Simulation summary

CaZrIr2Al intermetallic (I-4m2, #119), (100) slab, 8.4 Å film | HSE06 hybrid DFT | calculated energy band gap: 0.00 eV
GeSbTe3 (R-3, #148), two-dimensional crystal, 1 layer | r2SCAN+D3(BJ)-ATM | calculated energy band gap: 0.98 eV
Zr2PtSi2Ge, (100)-cut slab, about 8 Å thick (on the ordered crystal's own axes) | HSE12 | calculated energy band gap: 0.00 eV
Ti4InGeN2 (P-6m2, #187), (11-20) slab, 7.6 Å film | DFT (PBEsol) | calculated energy band gap: 0.00 eV
Cd2ZnS2Te (Cm), (010) surface, 6.2 Å film | HSE06 hybrid DFT | calculated energy band gap: 2.66 eV
MoPt5 intermetallic (P-62m, #189), (10-10) slab, 12.4 Å film | HSE06 hybrid DFT | calculated energy band gap: 0.00 eV
Zr2N (zirconium nitride) (I41/amd, #141), (001) slab, 9.5 Å film | HSE06 hybrid DFT | calculated energy band gap: 0.00 eV
Hf4In2BN (P-3m1, #164), (10-10) slab, 14.4 Å film | HISS | calculated energy band gap: 0.00 eV
RuPdP (ruthenium palladium phosphide) (F-43m, #216), (110) slab, 9.8 Å film | HSE06 hybrid DFT | calculated energy band gap: 0.00 eV
ScHf3Te8 (scandium hafnium telluride) (C2/m, #12) | rVV10 | calculated energy band gap: 0.00 eV
IrSn2Pb2 intermetallic (Pnc2, #30) | rev-vdW-DF2 | calculated energy band gap: 0.00 eV
ScAu2Zn (Fm-3m) | HSE06 hybrid DFT | calculated energy band gap: 0.00 eV
LiCu3TiTe4 (lithium copper titanium telluride) (P-43m, #215) | PBEsol0 | calculated energy band gap: 2.44 eV [lab value: band gap = 1.34 eV (powder, diffuse reflectance)]
Cd3SeTe2 (Cc, #9), (010) slab, 20.2 Å film | HISS | calculated energy band gap: 2.06 eV
PtPd3Ag2, (001) film, about 8 Å thick (on the ordered crystal's own axes), with Cd for the outermost Ag | r2SCAN meta-GGA | calculated energy band gap: 0.00 eV
SrHfB2C2 (P-3m1, #164), (11-20) slab, 4.4 Å film | r2SCAN meta-GGA | calculated energy band gap: 0.00 eV